## cubic Laves phase CuBe2
SevenNet-l3i5 (machine-learned potential) results
average volume per atom: 9 Å³/atom

## Sc4Y3N7 (C2/m, No. 12), ordering with C2/m symmetry, 43% of pairs unlike
PBE results
average volume per atom: 13 Å³/atom

## B1 InN
RPBE results
average volume per atom: 14 Å³/atom
experiment: InN (P63mc): volume = 15.39 Å³/atom (diffraction)

## NiSnO2Cl2, sheet, +1.5% uniaxial strain along a shortest lattice vector
LDA results
maximum spin magnetic moment on a single atom: 1.464 μB
strain-induced change in total energy: 1.641 meV atom⁻¹